DFT results

- LaBiAl2O6 (R32): PBEsol calculated direct band gap 2.812 eV
- In2GaAlN4 (Cm), (001) in-plane biaxial strain of +2.4%, no out-of-plane cell relaxation: vdW-DF-cx calculated direct band gap 0.688 eV
- SiCl3 (C2/m): PBEsol+D3(BJ) calculated direct band gap 4.853 eV
- AlAsS2Se2 (P-4), -2% [110] uniaxial strain: PBE+D3(BJ) calculated direct band gap 1.204 eV
- tin dioxide (SnO2) (P6222): HSE06@PBE calculated direct band gap 3.709 eV [observed: SnO2 (rutile, P42/mnm): band gap = 3.7 eV]
- ordered Mg0.8Hg0.2O (Immm): LDA calculated direct band gap 1.680 eV
- yttrium zirconate (Y2Zr2O7) (Fd-3m), (001) in-plane biaxial strain of -2.4%, no out-of-plane cell relaxation: PBE0@PBE calculated direct band gap 5.182 eV
- B2NP (P3m1): HSE06 calculated direct band gap 1.802 eV
- Ba2ZrHfO6 (P4/mmm): WC calculated direct band gap 3.406 eV
- cadmium fluoride (CdF2), two-dimensional crystal: HSE06 calculated direct band gap 5.905 eV
- tetragonal perovskite barium titanate, under 5 GPa: MS2 calculated direct band gap 2.577 eV [observed: BaTiO3 (tetragonal, P4mm) at ambient pressure: smallest direct gap = 3.13 eV (single crystal, 298 K, from k^2 extrapolation, optical absorption edge)]
- B1 lithium chloride, under 6 GPa: PW91 calculated direct band gap 7.217 eV [observed: LiCl (Fm-3m) at ambient pressure: optical gap = 8.6 eV (lowest absorption peak)]
- WMo3S3Te5 (Pm), under 4 GPa: rev-vdW-DF2 calculated direct band gap 0.883 eV
- layered Li2MnO3 (C2/m), +3% biaxial strain in the (001) plane, other dimensions held: LDA calculated direct band gap 1.486 eV [observed: unstrained Li2MnO3 (C2/m): band gap = 2.17 eV (powder, diffuse reflectance)]
- NaTlSb2Se4 (C2/m), +1% [001] uniaxial strain: HSE06@PBE calculated direct band gap 0.939 eV
- thortveitite-type indium disilicate: PBE calculated direct band gap 2.965 eV
- antiperovskite Ca3PbO: MS2 (remark: doubtful: the gap is so narrow that the bands may be crossed or inverted) calculated direct band gap 0.049 eV
- strontium selenide (SrSe) (Fm-3m), at the lattice parameters of SrS: PBEsol calculated direct band gap 2.461 eV [observed: unstrained SrSe (NaCl type, Fm-3m): smallest direct gap = 4.47 eV (single crystal, 2 K, direct gap at X point)]
- ordered In0.5Ga0.5N (P-4m2): GW (G₀W₀@PBE) calculated direct band gap 0.896 eV [observed: In0.5Ga0.5N (alloy, wurtzite, P63mc): band gap = 1.75 eV (film, 295 K, optical absorption)]
- ordered PbS0.5Se0.5 (R-3m), (11-20) in-plane biaxial strain of +3%, no out-of-plane cell relaxation: PBE calculated direct band gap 0.617 eV [observed: unstrained PbS0.5Se0.5 (alloy, Fm-3m): band gap = 0.33 eV (300 K)]
- CsNaBeF4 (P63): HSE06@PBE calculated direct band gap 8.636 eV
- ordered In0.125Al0.875N (Pm): LDA calculated direct band gap 2.852 eV
- Na2NiO2 (Immm): GW (G₀W₀@PBE) calculated direct band gap 2.689 eV
- Sc2GaAlO6 (P-6m2), +1.6% uniaxial strain along [0001]: r2SCAN calculated direct band gap 3.883 eV